Simulation summary

Compound	Space group	Case	Method	Result	experimental value
Cd(IO3)2	P21/c	-	r2SCAN+D4	volume 14.8 Å³/atom	Cd(IO3)2 (P212121): volume = 15.86 Å³/atom (diffraction)
half-Heusler BiMgLi	-	-	r²SCAN	density 5.13 g/cm³; cohesive energy 2.40 eV/atom	-
HgSO3F	P-1, no. 2	-	HSE	calculated band gap 4.81 eV	-
AgCN	R3m	-	r2SCAN, of the electrons alone, at long wavelengths	refractive index 1.829; birefringence 0.384	refractive index = 1.94 (at 589 nm, along c, 298 K)
ThCuSn	P-6m2	-	GGA-PBEsol	density 9.97 g/cm³; states at Fermi level 0.68 per eV per atom	-
strontium calcium iodide (SrCa2I6)	P312, no. 149	temperature: 300	Boltzmann equation in PET-MAD, on a structure that the potential relaxed and DFT didn't	share of the lattice thermal conductivity that is tunnelling between modes at 300 K by the Boltzmann equation in a learned potential 19 %; share of the heat-carrying phonons' scattering that is by four-phonon collisions at 300 K by the Boltzmann equation in a learned potential 19 %; free path beyond which half of the heat is carried at 300 K by the Boltzmann equation in a learned potential 8.6 nm	-
NaBa3SiSb	Pmn21	-	r2SCAN+rVV10	magnetic moment 0.00 μB/atom	-
WGaAl4 intermetallic	P6_322, no. 182	-	r²SCAN	resistivity at 300 K of a square wire 8 nm wide in r2SCAN 32.4 μΩ cm	-